compound & symmetry & system & method & result & experiment \\
\hline
rhombohedral In(OH)$_3$ & R$\bar{3}$ & - & HSE06+D3 & volume 8.9 Å³/atom & - \\
monoclinic Pb$_3$Bi(PO$_4$)$_3$ & Cc & - & r2SCAN meta-GGA & volume 14.9 Å³/atom & - \\
CsYZnSe3 & Cmcm & on the r2SCAN+rVV10 structure & DD-RSH-CAM with spin-orbit coupling & theoretical least direct gap 3.70 eV & optical gap = 2.29 eV (orthorhombic, (001) face) \\
A15 Ti3Ir & Pm-3n & - & r2SCAN+D3 & magnetic moment 0.08 μB/atom & - \\
V2AlC MAX phase & P63/mmc & - & vdW-DF-cx & formation energy -0.57 eV/atom & formation enthalpy = -188 kJ/mol (give or take 0.037, at 298 K, from a reaction's equilibrium temperature) \\
CdI2-type ZrSe$_2$ & - & - & DFT (PBE) & highest phonon at Γ with LO-TO splitting 249 cm⁻¹ & - \\
Heusler Pd$_2$HfAl & - & - & PBE+D3 & lattice constant a 6.361 Å & a = 6.376 Å (polycrystal, powder XRD) \\
orthorhombic CsCdAuS$_2$ & Cmme & - & B3LYP & theoretical least direct gap 3.69 eV & - \\
antifluorite K2Se & Fm-3m & - & rev-vdW-DF2 & formation energy -1.14 eV/atom & formation enthalpy = -373 kJ/mol (CaF2 structure (C1), 298 K) \\
Ba3Ta2Se9 & P21/c & on the r2SCAN+rVV10 structure & G₀W₀@HSE06 & theoretical band gap 2.39 eV & band gap = 1.6 eV (monoclinic Ba3TM2Se9 type, powder, 298 K, UV-vis diffuse reflectance) \\
chalcopyrite AgAlSe2 & I-42d & - & HSEsol & theoretical band gap 2.24 eV & band gap = 2.55 eV (chalcopyrite) \\
B27 TiSi & - & - & optB88-vdW & formation energy -0.70 eV/atom & formation enthalpy = -39.2 kcal/mol (298 K) \\